At the PET-MAD-S 1.6 (machine-learned potential) level, Al<sub>4</sub>P<sub>2</sub>AsSb (Cm) shows a G<sub>VRH</sub> of 38.11 GPa, a modulus of elasticity (Hill average) of 96.03 GPa, a polycrystalline Poisson's ratio ν (Hill average) of 0.260, an empirically estimated Vickers hardness of 5.754 GPa, a longitudinal sound speed in the polycrystalline material of 5.986 km s⁻¹ and a transverse elastic wave velocity in the polycrystal of 3.409 km s⁻¹.
At the MACE-MPA-0+D3(BJ) (machine-learned potential) level, LaGaAl2O6 (R3) shows a bulk modulus B of 190 GPa.
According to r²SCAN, RuMnP<sub>2</sub> (P2<sub>1</sub>/m) (-4.5% biaxial strain parallel to (100), zero out-of-plane strain) has a density of states N(E) averaged over approximately E<sub>F</sub> ± 0.2 eV of 0.287 states/eV per atom.
According to GGA-PBE, pyrite-type PtSb2 (Pa-3) has a polycrystalline Poisson's ratio ν (Hill average) of 0.278, a longitudinal sound speed in the polycrystalline material of 4.145 km s⁻¹, a transverse elastic wave velocity in the polycrystal of 2.297 km s⁻¹ and a Debye temperature derived from elastic moduli of 266.4 K. Experimentally, it has a Debye temperature of 325 K (single crystal, 300 K, calorimetric, approximate, heat capacity).
At the PET-OMat-S (machine-learned potential) level, CoIr<sub>3</sub> (Cmmm) shows a V/N of 13.7 A^3/atom.
At the LDA level, GeSnS4 (I-4) (remark: doubtful: it relaxed to a cell whose proportions differ from the given one's by over 8%) shows a conduction-band effective mass of 0.27 m_e.
According to SevenNet-0 (machine-learned potential), face-centered cubic Mo (remark: doubtful: the cell is unstable against strain in DFT) has a second-order elastic constant C<sub>11</sub> of 111.6 GPa, a second-order elastic constant C<sub>12</sub> of 197.8 GPa and a second-order elastic constant C<sub>44</sub> of -59.88 GPa.
According to vdW-DF-cx, Ga2NP (P-6m2) has a V/N of 19.8 A^3/atom.
At the r²SCAN level, Zn<sub>3</sub>MgO<sub>4</sub> (Pm) shows a configurational energy (Cc ordering taken as zero) of -0.146 meV atom⁻¹.
According to GGA-PBEsol, hcp Cu has a density of states N(E) averaged over approximately E<sub>F</sub> ± 0.2 eV of 0.323 states/eV per atom, a G<sub>VRH</sub> of 57.89 GPa, a modulus of elasticity (Hill average) of 155.5 GPa, a second-order elastic constant C<sub>11</sub> of 257.2 GPa, a second-order elastic constant C<sub>12</sub> of 144.8 GPa and a second-order elastic constant C<sub>13</sub> of 98.40 GPa. As measured, Cu (Fm-3m) has a Young's modulus of 125 GPa (annealed). As measured, Cu (fcc, Fm-3m) has a shear modulus of 48 GPa.
According to MACE-MPA-0 (machine-learned potential), Mn<sub>2</sub>ScSbO<sub>6</sub> (Fm-3m) (remark: not the ground state) has a V/N of 13.0 A^3/atom.
At the MACE-MPA-0 (machine-learned potential) level, Li6HgCl8 (Fm-3m) (remark: without LO-TO splitting) shows a highest-frequency Γ mode without LO–TO splitting of 371 cm^-1.
According to PET-OMAD-S (machine-learned potential), Ta2S5 (I4/mmm) has a V/N of 33.3 A^3/atom.
At the BLYP+D3(BJ) level, ferroelectric NaNO<sub>2</sub> (+1.6% [001] uniaxial strain, lateral dimensions fixed) (remark: without LO-TO splitting) shows a highest-frequency Γ mode without LO–TO splitting of 1260 cm^-1. In experiments on unstrained NaNO2 (ferroelectric, Imm2), the highest zone-centre phonon is 1320 cm⁻¹ (298 K, nu1 internal mode, A1; only TO frequencies listed).
According to GGA-PBE, NbMo<sub>2</sub>CN<sub>2</sub> (Pm) has a density of states N(E) averaged over approximately E<sub>F</sub> ± 0.2 eV of 0.417 states/eV per atom.
According to GGA-PBE, CdZnO2 (Cm) (-3% biaxial strain in the (001) plane) has an average in-plane stress (tensile positive) of -3.710 GPa.
According to PET-OMat-S (machine-learned potential), MgO has a bulk modulus B of 153 GPa. When it is measured, the bulk modulus is 163 GPa (periclase).
According to LDA, SrSi<sub>2</sub> (P-3m1) has a V/N of 22.3 A^3/atom. In the lab, SrSi2 (P4332) shows a volume of 23.26 Å³/atom (diffraction).
At the LDA (VWN) level, β-In<sub>2</sub>Se<sub>3</sub> (with the lattice vectors of Sb<sub>2</sub>Se<sub>3</sub>) (remark: doubtful) shows a density of states N(E) averaged over approximately E<sub>F</sub> ± 0.2 eV of 0.109 states/eV per atom.
According to r²SCAN, Ge<sub>5</sub>Si<sub>3</sub> (Cm) (+3% biaxial strain parallel to (001), zero out-of-plane strain) has a calculated min. direct gap of 0.317 eV.
At the GW (G0W0 from PBE) level, rutile-type SiO<sub>2</sub> ([110], [001] shear strain component = +0.75%) shows a calculated E<sub>g</sub> of 7.86 eV. As measured, unstrained SiO2 (P42/mnm) has an optical gap of 8.75 eV (single crystal, 290 K, optical absorption threshold).
According to GFN1-xTB (tight binding), 1T-TiSe2 (P-3m1) (at 2 GPa) (remark: doubtful: it relaxed to a cell whose proportions differ from the given one's by over 8%) has a min. optical phonon freq. at Γ (imag. as negative) of 130.7 cm^-1.
At the r2SCAN+rVV10 level, Sn<sub>2</sub>GeSi (R3m) shows a density of states N(E) averaged over approximately E<sub>F</sub> ± 0.2 eV of 0.149 states/eV per atom.
According to HSE, a 2D form of Sb<sub>2</sub>Se<sub>2</sub>Te has a calculated E<sub>g</sub> of 1.11 eV.
According to r²SCAN, otavite (CdCO<sub>3</sub>) (under biaxial strain of -1.5% in the (10-10) plane) has a hole effective mass (harmonic mean over directions) of 1.602 m_e, an E<sub>strained</sub> − E<sub>unstrained</sub> of 2.432 meV atom⁻¹ and an average in-plane stress (tensile positive) of -1.998 GPa.
At the HSEsol level, NbTaO<sub>5</sub> (Imma) shows a calculated min. direct gap of 3.289 eV.
According to GGA-PBEsol, Co6ZrSiGe5 (P6mm) (-3% biaxial strain in the (0001) plane) (remark: doubtful: the average over energy may be far from the value at the Fermi level itself, and can even change the other way) has a density of states N(E) averaged over approximately E<sub>F</sub> ± 0.4 eV of 0.689 states/eV per atom.
At the PET-OMat-S (machine-learned potential) level, GeSi3C3Sn (P3m1) shows a ΔE<sub>f</sub> of 0.37 eV/atom.
According to LDA, ZrTiO4 (P21/m) (at 3 GPa) (remark: doubtful: the cell's symmetry or starting geometry may have kept it from a lower structure) has a conduction-band effective mass of 1.07 m_e.
At the HSE06+D3(BJ) level, CsAuCuI3 (Ama2) shows a calculated min. direct gap of 2.208 eV.
At the r²SCAN level, ZrSnPb<sub>2</sub>O<sub>6</sub> (P4/mmm) (remark: doubtful) shows a mean distance to the closest neighbouring atom of 2.221 Å and a mean bond length between the Sn site and its 6 nearest neighbours of 2.048 Å.
At the rSCAN level, a 2D form of ZrHfSe<sub>3</sub>Te shows an E<sub>vac</sub> − E<sub>F</sub> of 5.06 eV.